Simulation summary

Zn3S2Se (P3m1, #156), at a pressure of 3 GPa
functional: Stillinger-Weber (force field)
volume per atom: 20.2 Å^3/atom

La4LuSc3O12 (lanthanum lutetium scandium oxide) (P-1, #2), uniaxial strain ∥ [001]: -1%
functional: HSE06
computed minimum direct band gap: 5.830 eV

Si3Sb4 (P63/m, #176)
functional: PBEsol
volume per atom: 31.4 Å^3/atom

boron nitride (BN) (Fmm2, #42), +2% axial strain along [010] at fixed cross-section
functional: HSE06@PBE
computed band gap: 4.73 eV
measured: unstrained BN (hexagonal, P63/mmc): band gap = 6.4 eV (approximate)

In4Te5O (Cm, #8)
functional: PBEsol
electron band mass: 0.13 mₑ

trigonal Se (P3221)
functional: LDA
remark: doubtful: it includes the strain energy of another functional's geometry
relative total energy (P3121 phase taken as zero): 0.02 meV atom⁻¹

Mn3InC (manganese indium carbide) (Pm-3m, #221)
functional: PBEsol
total magnetic moment per atom: 0.86 μ_B/atom

InGa2Al3N6 (P3m1), -3% uniaxial strain along [0001]
functional: PBEsol
cell length a: 3.223 Å
cell length c: 15.17 Å
density: 5.101 g/cm3
mean distance to the closest neighbouring atom: 1.908 Å
minimum distance from Al to its nearest neighbors: 1.869 Å
maximum distance from Al to its first-shell neighbors: 1.931 Å

W2Ti2Se7Te (P3m1, #156)
functional: vdW-DF-C09
remark: doubtful: it includes the strain energy of another functional's geometry
enthalpy of formation: -0.71 eV atom⁻¹

MgScGe2 (magnesium scandium germanide) (Amm2, #38), biaxially strained by -1.6% in the (001) plane
functional: PBEsol
computed band gap: 0.00 eV

HfZr2TiSe8 (hafnium zirconium titanium selenide) (P-42m, #111)
functional: PBE
remark: without LO-TO splitting
highest-frequency Γ mode without LO–TO splitting: 249 cm^-1

HZO (HfZrO4) (P21, #4)
functional: PBE0@PBE
computed minimum direct band gap: 6.489 eV

simple cubic Ge (Pm-3m)
functional: MACE-MPA-0 (machine-learned potential)
longitudinal sound speed in the polycrystalline material: 4.059 km/s
polycrystalline transverse sound velocity: 2.131 km/s
Debye characteristic temperature from elastic data: 261.7 K
measured: Ge (Fd-3m): longitudinal speed of sound = 5.32 km/s, transverse speed of sound = 3.1 km/s (293 K); Ge (diamond, Fd-3m): Debye temperature = 378 K (0 K)

TiRu2Ag (P4/mmm)
functional: optB86b-vdW
remark: doubtful: it includes the strain energy of another functional's geometry
enthalpy of formation: 0.02 eV atom⁻¹

CuAu-I-type Ga2SbAs, biaxially strained by +0.75% in the (100) plane
functional: PBE
remark: doubtful: it includes the strain energy of another functional's geometry
E_strain: -3.190 meV atom⁻¹

intermetallic TaTi2Al6 (C222, #21), at a pressure of 20 GPa
functional: r2SCAN
remark: doubtful: the average over energy may be far from the value at the Fermi level itself, and can even change the other way
mean density of states in a window of roughly ±0.2 eV centred on EF: 0.955 states/eV per atom

Zr6BSnSi (P-62c, #190)
functional: PBEsol
enthalpy of formation: -0.58 eV atom⁻¹

HfSnO4 (hafnium tin oxide) (P4/mmm, #123), at a pressure of 12 GPa
functional: HSE06@PBE
computed band gap: 2.68 eV

forsterite (magnesium orthosilicate) (Pnma, #62), at a pressure of 7.5 GPa
functional: PBE
directional harmonic mean hole mass ⟨1/mh*⟩⁻¹: 2.097 mₑ

Cu3VSe2S2 (Cmm2, #35), biaxially strained by +1.2% in the (010) plane
functional: r2SCAN
maximum distance from Se to its first-shell neighbors: 2.419 Å
ε⊥ (normal to the (010) plane): -0.841 %

TlReS4 (thallium rhenium sulfide) (I41/amd, #141), at a pressure of 2 GPa
functional: revTPSS
directional harmonic mean hole mass ⟨1/mh*⟩⁻¹: 0.554 mₑ

Sr2OI2 (Ibam, #72)
functional: PBE
cell length a: 7.746 Å
b: 13.04 Å
cell length c: 6.543 Å
density: 4.473 g/cm3
mean distance to the closest neighbouring atom: 2.804 Å
minimum distance from Sr to its nearest neighbors: 2.396 Å
measured: a = 7.452, b = 12.983, c = 6.492 Å (re-indexing of a published X-ray powder pattern, on the paper's own axes)

MgCdZn2O4 (Pm), -1% uniaxial strain along [001]
functional: LDA
directional harmonic mean hole mass ⟨1/mh*⟩⁻¹: 0.557 mₑ
E_strain: 0.422 meV atom⁻¹
tension-positive uniaxial stress: -0.995 GPa

BaHgTe2 (barium mercury telluride) (R-3m, #166)
functional: PBE+SOC
remark: doubtful: the gap is so narrow that the bands may be crossed or inverted
computed band gap: 0.12 eV